GaN2Sc [P4/mmm], +1.6% uniaxial strain along [110] by DFT (PBEsol) => volume per atom 10.6 Å3/atom
D022 Al3V by PBEsol+SOC => volume per atom 14.4 Å3/atom
Cs2CuF6 [Fm-3m], -3% biaxial strain in the (001) plane by PW91 => volume per atom 19.8 Å3/atom [observed: unstrained Cs2CuF6 (Fm-3m): volume 19.41 Å³/atom (diffraction)]
O3SiZn [R32], -1% biaxial strain in the (0001) plane by rigid-ion Morse (force field) => volume per atom 8.8 Å3/atom [observed: unstrained O3SiZn (C2/c): volume 11.05 Å³/atom (diffraction)]
AlCoCu2 [P4mm] by DFT (PBEsol) => volume per atom 11.5 Å3/atom
CoRuSi4 [P4/mmm], at 8 GPa by PET-OMat-S (machine-learned potential) => volume per atom 13.4 Å3/atom
MoSi4Zr3 [Pm] by DFT (PBE) => volume per atom 16.8 Å3/atom
InGa3Al4N8 [Cm] by PET-OMAD-S (machine-learned potential) => volume per atom 11.4 Å3/atom
BiLiO6Sn2 [P4/mmm] by MACE-MPA-0 (machine-learned potential) => volume per atom 13.4 Å3/atom
VGe3 [Pm-3n] by MACE-MPA-0 (machine-learned potential) => volume per atom 15.5 Å3/atom
LaMoNaO5 [P4/nmm] by PET-MAD-S 1.6 (machine-learned potential) => volume per atom 16.0 Å3/atom
SSeW [R3m], at 2 GPa by DFT-LDA => volume per atom 17.6 Å3/atom
As2Ga4PSb [Pm] by DFT (PBE) => volume per atom 24.5 Å3/atom
TmCrSi [Pnma] by DFT (PBE) => volume per atom 18.1 Å3/atom
BiO6Pb2Ta [P4/mmm] by DFT (PBE) => volume per atom 15.7 Å3/atom
Ta2NbN3 [P-6] by r2SCAN meta-GGA => volume per atom 11.4 Å3/atom